At the MACE-MPA-0 (machine-learned potential) level, Cs6OI4 (space group R-3c) shows a softest optical mode frequency at q = 0 (negative if unstable) of 16.31 cm⁻¹.
According to DFT-r2SCAN, 4H-silver (space group P63/mmc, No. 194) has an atomic volume of 17 Å³/atom. In experiments on it, the volume is 18.04 Å³/atom (diffraction).
According to PBE+D3(BJ), hexagonal AlBNSb (space group P-6m2, No. 187) (remark: doubtful; without LO-TO splitting) has a top zone-centre optical mode of 940 cm⁻¹.
According to SevenNet-l3i5 (machine-learned potential), monoclinic ordered WGe0.5Si1.5 (space group Pm, No. 6) (remark: without LO-TO splitting) has a top zone-centre optical mode of 465 cm⁻¹.
At the PBE+D3(BJ) level, PbS2 (space group P42/nmc) (remark: without LO-TO splitting) shows a top zone-centre optical mode of 298 cm⁻¹.
According to SevenNet-l3i5 (machine-learned potential), Hf2NbTiO8 (space group Pmm2) (remark: without LO-TO splitting) has a top zone-centre optical mode of 707 cm⁻¹.
According to DFT-PBEsol, rhombohedral ordered GaP0.5As0.5 (space group R3m, No. 160) (on the lattice of In2PAs) has a softest optical mode frequency at q = 0 (negative if unstable) of 57.00 cm⁻¹.
At the PBE+D3 level, orthorhombic ordered Sn0.5Ge0.5 (space group Pmma, No. 51) (remark: without LO-TO splitting) shows a top zone-centre optical mode of 222 cm⁻¹.
According to SevenNet-0 (machine-learned potential), zinc-blende cadmium sulfide has an E − EWZ of 1.33 meV/atom.
At the DFT-PBE level, tetragonal ordered Al0.5In0.5Sb (space group P-4m2, No. 115) (+1.5% uniaxial strain along [001]) shows a theoretical Eg^dir of 0.650 eV.
According to r2SCAN+D3(BJ), trigonal ZrSnSe4 (space group P-3m1, No. 164) has a length of lattice vector a of 3.806 Å, a cell parameter along the c axis of 12.39 Å, a ρ_calc of 5.619 g/cc, an average nearest-neighbour interatomic distance of 2.700 Å, a shortest Se nearest-neighbour distance of 2.694 Å and a longest Se bond length in the first coordination shell of 2.706 Å.
According to DFT-PBEsol, monoclinic Nb2CN (space group Pm, No. 6) has a density of electronic states g(E) within roughly 0.4 eV on either side of the Fermi level of 0.384 states/eV per atom.
At the DFT (LDA) level, orthorhombic ordered Ga0.75Al0.25P (space group Amm2, No. 38) (at 4.5 GPa) shows an atomic volume of 19 Å³/atom.
According to DFT-PBEsol, rhombohedral Ag3PO3 (space group R3c, No. 161) has an electron band mass of 0.51 m_e.
According to rSCAN, face-centered cubic palladium has a single-crystal elastic constant C44 of 65.58 GPa, a νH of 0.395, a speed of sound (longitudinal, polycrystalline) of 4.549 km s⁻¹, an isotropic aggregate VS of 1.893 km s⁻¹ and a Debye temperature ΘD from the average sound velocity of 259.0 K. Measurements on it find a C44 of 71.73 GPa (single crystal, 300 K), a Poisson's ratio of 0.393 (polycrystal, static optical interferometry), a longitudinal speed of sound of 4.68 km/s, a transverse speed of sound of 2.005 km/s (cubic, 0 K) and a Debye temperature of 275 K (fcc, 298 K, calorimetric).
According to DFT-r2SCAN, tetragonal ordered Si0.5Ge0.25Sn0.25 (space group P-4m2, No. 115) (-1% biaxial strain in the (110) plane) has a softest optical mode frequency at q = 0 (negative if unstable) of 84.75 cm⁻¹.
According to PBE+D3(BJ), cubic indium phosphide (space group F-43m, No. 216) has an electron band mass of 0.04 m_e. As measured, InP (F-43m) has an electron mass of 0.077 m_e (conductivity).
At the DFT-r2SCAN level, In2BSb3 (space group P-3m1) (-1% biaxial strain in the (11-20) plane) shows an out-of-plane strain ε⊥ for the (11-20) orientation of 0.648 %.
At the MACE-MPA-0 (machine-learned potential) level, ZrSnSi2O8 (space group Pm) shows a softest optical mode frequency at q = 0 (negative if unstable) of 119.5 cm⁻¹.
According to PET-MAD-S 1.6 (machine-learned potential), Zn8S2Se3Te3 (space group Pm) has a shear modulus (VRH average) of 27.61 GPa, an isotropic Young's modulus in the Voigt–Reuss–Hill (VRH) scheme of 71.42 GPa, a νH of 0.293, a speed of sound (longitudinal, polycrystalline) of 4.255 km s⁻¹, an isotropic aggregate VS of 2.301 km s⁻¹ and a Debye temperature ΘD from the average sound velocity of 265.0 K.
According to DFT-HSE06, triclinic AlGa3As2Sb2 (space group P1, No. 1) (P1 order with 46% unlike pairs) (remark: doubtful: it includes the strain energy of another functional's geometry) has an energy per atom referenced to the Cm atomic arrangement of -9.197 meV/atom.
At the DFT-PBE level, β-germanium nitride (space group P63/m, No. 176) (+0.8% uniaxial strain along [0001]) shows an atomic volume of 13 Å³/atom.
According to MACE-MPA-0 (machine-learned potential), tetragonal Ca2CuSbO4 (space group P4/mmm, No. 123) (at 10 GPa) has an atomic volume of 13 Å³/atom.
According to HSE06@PBE, tetragonal Ge2CO2 (space group I-4m2, No. 119) (-3% biaxial strain in the (001) plane) has a theoretical Eg^dir of 2.897 eV.
According to PBE+D3(BJ), orthorhombic AlBN2 (space group Amm2, No. 38) has a theoretical Eg^dir of 3.232 eV.
According to r2SCAN+rVV10, a freestanding sheet of VSnS2Se2 has a work function of 6.0 eV.
According to PET-MAD-S 1.6 (machine-learned potential), monoclinic GeHf5N8 (space group Pm, No. 6) has a softest optical mode frequency at q = 0 (negative if unstable) of 58.29 cm⁻¹.
At the DFT-PBE level, cubic AuCo4AlS8 (space group F-43m, No. 216) (at 4 GPa) shows a theoretical Eg^dir of 0.619 eV.
According to DFT-PBEsol, LiCuO2 (space group P3m1) has a length of lattice vector a of 2.958 Å, a cell parameter along the c axis of 4.977 Å, a ρ_calc of 4.512 g/cc, an average nearest-neighbour interatomic distance of 1.927 Å, a shortest Cu nearest-neighbour distance of 1.939 Å and a longest Cu bond length in the first coordination shell of 2.053 Å.
According to PET-OMat-S (machine-learned potential), orthorhombic PdNiGe2 (space group Pmn21, No. 31) has an atomic volume of 15 Å³/atom.
At the DFT (LDA) level, tetragonal NaTlZn2H6 (space group P4/mmm, No. 123) (at 5 GPa) shows an atomic volume of 9 Å³/atom.
At the vdW-DF-C09 level, rhombohedral W3Re (space group R-3m, No. 166) shows a density of electronic states g(E) within roughly 0.2 eV on either side of the Fermi level of 0.706 states/eV per atom and a ⟨vF⟩ of 6.652 10⁵ m/s.